Task: estimate the r2SCAN meta-GGA result for Ta substituting for Sc in ScNi2P2 (space group P-3m1) (1 in 6).
Answer: lattice constant a 3.689 Å, lattice constant c 5.996 Å, mean distance from the doped site to its 6 nearest neighbours 2.600 Å and change in volume per atom -1.363 %

Q: What does DFT (PBEsol) give for CuInS2 (space group No. 33)?
A: The formation energy is -0.51 eV per atom.
Measurements on CuInS2 (I-42d) find a formation enthalpy of -0.5744 eV/atom.